Computed values

- cubic Ba₂GaVO₆ (No. 225): AK13 conduction-band effective mass 2.22 m₀
- monoclinic Ba₂SrZn₃O₆ (No. 5): SevenNet-l3i5 (machine-learned potential) K0 84 GPa
- cubic Cu₃PTe₄ (No. 215): r²SCAN+SOC density of states within about 0.2 eV of the Fermi energy 0.364 states/eV per atom
- monoclinic Ba₂LaNbO₆ (No. 12), -1% [010] uniaxial strain: PBEsol strain energy 0.690 meV/atom, longitudinal stress in uniaxial tension (+) or compression (−) -1.408 GPa
- orthorhombic CoAu₂CuSn₂ (No. 71), +0.75% [100] uniaxial strain: PET-OMat-S (machine-learned potential) (remark: not the ground state) strain energy 0.193 meV/atom, longitudinal stress in uniaxial tension (+) or compression (−) 0.451 GPa
- tetragonal BaRh₂GeAs (No. 107), (001)-plane biaxial strain: +1.5%: MACE-MPA-0 (machine-learned potential) lowest zone-center optical phonon frequency (negative if imaginary) 64.48 cm^-1
- K2InGaS4 (I-4): MACE-MPA-0 (machine-learned potential) mean atomic volume 28 Å³/atom
- tetragonal ZrNi₆Al (No. 123), pressurized to 4 GPa: HSE06 density of states within about 0.2 eV of the Fermi energy 0.445 states/eV per atom
- orthorhombic YSc₂GaN₄ (No. 47), in the unit cell of YSc₂InN₄: HSEsol theoretical direct gap Eg,dir 1.560 eV
- Na2CuSnCl6 (R3): r2SCAN lowest zone-center optical phonon frequency (negative if imaginary) 77.82 cm^-1
- SiO2 (I4/m): HSE06 theoretical direct gap Eg,dir 8.512 eV; vs experiment: SiO2 (P42/mnm): optical gap = 8.75 eV (single crystal, 290 K, optical absorption threshold)
- rhombohedral Ag₂InSnSb₂ (No. 160), -2.25% axial strain along [0001] at fixed cross-section: PBEsol lowest zone-center optical phonon frequency (negative if imaginary) 35.24 cm^-1